Simulation summary

PBE+D4 predicts that B1 RbF (-2% (110) biaxial strain) has an average electron effective mass of 0.47 m₀. PET-OMat-S (machine-learned potential) predicts that wurtzite ZnTe has an average volume per atom of 30 A^3/atom. Experiment gives ZnTe (P63mc) a volume of 27.59 Å³/atom (diffraction).